TlO3Cl (R3m) by r2SCAN -> enthalpy of formation -0.34 eV per atom [measured: TlO3Cl (phase not stated): formation enthalpy -134 kJ/mol (298 K)]
Pt₃TeSSe₄ (P3m1), under biaxial strain of +1% in the (0001) plane by rVV10 (remark: without LO-TO splitting) -> highest optical phonon frequency at Γ 265 1/cm
ordered Mg₀.₅Zn₀.₅Se (R3̄m) by HISS -> theoretical smallest valence-to-conduction band gap at the same k-point 1.984 eV, shear modulus (VRH average) 28.40 GPa, E_VRH 75.69 GPa, elastic tensor component C11 128.4 GPa, elastic tensor component C12 56.64 GPa, elastic tensor component C13 41.20 GPa
CdI2-type HfSe₂, -0.8% strain applied along the [11̄00] axis by HSE06+D3 -> V/N 25.4 Å3/atom
SrMgZn₂ (R3̄m) by PBEsol -> compression modulus 36 GPa
TiTe (Pnma) by r2SCAN -> V/N 21.6 Å3/atom [measured: TiTe (P63/mmc): volume 20.34 Å³/atom (diffraction)]
ordered Hg₀.₈Zn₀.₂S₀.₄Se₀.₆ (Imm2) by PBEsol (remark: without LO-TO splitting) -> highest optical phonon frequency at Γ 294 1/cm
PdBi₂ (Pa3̄) by SCAN+rVV10 -> enthalpy of formation -0.21 eV per atom